Computed values

According to MACE-MPA-0+D3(BJ) (machine-learned potential), Bi<sub>2</sub>Se<sub>3</sub> in P-3m1, no. 164 has a formation energy of -0.45 eV per atom. When Bi2Se3 (R-3m) is measured, the formation enthalpy is -139.6 kJ/mol, or -0.2894 eV/atom (powder, 298 K, EMF of concentration cells).

At the DFT (r2SCAN) level, Pt<sub>6</sub>SnPb<sub>5</sub> in R32, no. 155 (-0.75% equibiaxial strain in (0001)) (remark: without LO-TO splitting) shows a highest zone-center phonon of 168 cm⁻¹.

At the TPSS level, InHf<sub>4</sub>N<sub>4</sub> in I4/m, no. 87 shows a density of states within about 0.2 eV of the Fermi level of 0.347 states/eV per atom.

According to OFR2, W<sub>2</sub>Mo<sub>3</sub>C<sub>5</sub> in P-6m2, no. 187 (remark: doubtful: it includes the strain energy of another functional's geometry) has a formation energy of -0.26 eV per atom.

At the DFT-PBEsol level, RbCuSe in P6<sub>3</sub>/mmc, no. 194 shows an electron effective mass of 0.08 electron masses.

According to DFT-PBEsol, MgTaCo<sub>2</sub> in P4/mmm, no. 123 (-0.8% equibiaxial strain in (001)) (remark: without LO-TO splitting) has a highest zone-center phonon of 309 cm⁻¹.

At the r2SCAN+rVV10 level, InAg in P6<sub>3</sub>/mmc, no. 194 shows a formation energy of 0.02 eV per atom.

According to vdW-DF3-opt2, Ti<sub>3</sub>C<sub>2</sub> in P-3m1, no. 164 has a theoretical band gap of 0.00 eV.

At the HSEsol level, Ta<sub>2</sub>N in P6<sub>3</sub>/mmc, no. 194 shows a theoretical band gap of 0.00 eV. As measured, Ta2N (hexagonal, P63/mmc) has a band gap of 0 eV (metallic, no gap).

According to PET-OMAD-S (machine-learned potential), Ca<sub>3</sub>InPd<sub>4</sub> in Im-3m, no. 229 has a shear modulus (Hill average) of 22.75 GPa, a Young's modulus (Hill average) of 61.97 GPa, a highest zone-centre vibration of the computed cell of 236.7 cm⁻¹, an energy of mixing from CaPd and InPd in the Pm-3m structure of -39.33 meV/atom, a Poisson's ratio (Hill average) of 0.362 and a longitudinal speed of sound in a polycrystal of 3.852 km/s.

According to DFT-PBEsol, CsK<sub>2</sub>ScP<sub>2</sub>O<sub>8</sub> in P-3m1, no. 164 (under uniaxial strain of -2.4% in the [11-20] direction) has a volume of 14.5 Å³ per atom. Experimentally, unstrained CsK2ScP2O8 (P-3m1) has a volume of 14.72 Å³/atom (293 K, diffraction).

At the r2SCAN+D3(BJ) level, In<sub>2</sub>Se<sub>2</sub>BrI in Cm, no. 8 (at the lattice parameters of In<sub>2</sub>Te<sub>2</sub>BrI) shows a lowest optical phonon at the zone centre (negative if imaginary) of 26.29 cm⁻¹.

At the DFT-PBEsol level, RbLaIn<sub>2</sub>Cl<sub>6</sub> in R3, no. 146 shows a formation energy of -1.69 eV per atom.

According to DFT (LDA), TaPtRhZn in I-4m2, no. 119 has a volume of 14.4 Å³ per atom.

At the AM05 level, Pt2Au in I4/mmm shows a volume of 15.5 Å³ per atom.

At the DFT (r2SCAN) level, WMoSi2C4 in P3m1 (+1% uniaxial strain along [0001]) shows a lattice constant a of 3.092 Å, a lattice constant c of 11.14 Å, a density of 6.909 g/cm³, a mean distance to the nearest neighbour of 1.927 Å, a shortest distance from C to its first shell of neighbours of 1.885 Å and a longest distance from C to its first shell of neighbours of 2.130 Å.

At the SOGGA level, Ga<sub>5</sub>P<sub>2</sub>As<sub>2</sub>Sb in I-4m2, no. 119 shows a formation energy of -0.24 eV per atom.

According to DFT (r2SCAN), Ir4SbAs3Se4 in R3 has a volume of 18.4 Å³ per atom.

According to DFT (r2SCAN), Y<sub>2</sub>ZrScP<sub>2</sub> in Immm, no. 71 (+0.8% equibiaxial strain in (001)) has a longest distance from Sc to its first shell of neighbours of 2.873 Å and a strain normal to the (001) plane of -0.501 %.

At the DFT-PBEsol level, NaAgGe<sub>2</sub>H<sub>6</sub> in Pm, no. 6 shows a formation energy of 0.09 eV per atom.

According to DFT (r2SCAN), BeZn<sub>4</sub>SSe<sub>4</sub> in R3m, no. 160 has a density of 4.893 g/cm³, a mean distance to the nearest neighbour of 2.349 Å, a lattice constant a of 3.898 Å, a lattice constant c of 47.86 Å and a mean distance from the Be site to its 4 nearest neighbours of 2.316 Å.

At the DFT-PBEsol level, Pd<sub>3</sub>Au<sub>3</sub>Cu<sub>3</sub>InSn<sub>2</sub> in P-1, no. 2 shows a density of 12.69 g/cm³, a mean distance to the nearest neighbour of 2.746 Å, a lattice constant a of 5.527 Å, a lattice constant b of 5.673 Å, a lattice constant c of 6.918 Å and a mean distance from In to its 12 nearest neighbours of 2.825 Å.

According to LC-ωPBE, Se in C2/m, no. 12 (at a pressure of 1 GPa) has a theoretical smallest direct gap of 5.219 eV. When Se (P3221) at ambient pressure is measured, the smallest direct gap is 1.95 eV (at an unstated temperature).

According to MS1, InAl<sub>2</sub>PAs<sub>2</sub> in Imm2, no. 44 (at a pressure of 1 GPa) has a volume of 23.7 Å³ per atom.

According to DFT (r2SCAN), RbNaZn2P2 in P-3m1 (remark: without LO-TO splitting) has a highest zone-center phonon of 329 cm⁻¹.

At the DFT-PBEsol level, ZrNi<sub>2</sub>B<sub>2</sub> in I4/mmm, no. 139 shows a resistivity times mean free path, ρλ (in the basal plane) of 12.44 10⁻¹⁶ Ω m², a resistivity times mean free path, ρλ (along c) of 6.431 10⁻¹⁶ Ω m², a Poisson's ratio (Hill average) of 0.245, a longitudinal speed of sound in a polycrystal of 7.772 km/s, a transverse speed of sound in a polycrystal of 4.517 km/s and an elastic Debye temperature of 689.3 K.

According to DFT (LDA), Ti<sub>3</sub>WPd<sub>2</sub> in Cmmm, no. 65 (at a pressure of 4.5 GPa) has a density of states within about 0.2 eV of the Fermi level of 0.898 states/eV per atom.

At the DFT-PBEsol level, FeMnO<sub>3</sub> in R-3, no. 148 shows a magnetic moment of 0.20 μB per atom.

According to PET-OMat-S (machine-learned potential), rhombohedral BaBiO<sub>3</sub> (under uniaxial strain of +0.8% in the [0001] direction) has an energy relative to the unstrained cell of 0.397 meV/atom and a uniaxial stress, positive in tension of 0.936 GPa.

At the DFT (LDA) level, Sc<sub>2</sub>YAlN<sub>4</sub> in P4mm, no. 99 shows a volume of 11.3 Å³ per atom.

According to hybrid DFT (HSE06), MgCd5S6 in R3 (on the lattice of MgCd5Se6) has a theoretical smallest direct gap of 2.132 eV.

At the hybrid DFT (HSE06) level, CsRb<sub>2</sub>KH<sub>4</sub> in Cmmm, no. 65 shows a hole mass (harmonic mean over directions) of 0.930 m_e, a shear modulus (Hill average) of 8.63 GPa, a Young's modulus (Hill average) of 20.81 GPa, a highest zone-centre vibration of the computed cell of 737.9 cm⁻¹, an energy of mixing from Rb3KH4 and Cs3KH4 in the Cmmm structure of 1.166 meV/atom and a Poisson's ratio (Hill average) of 0.205.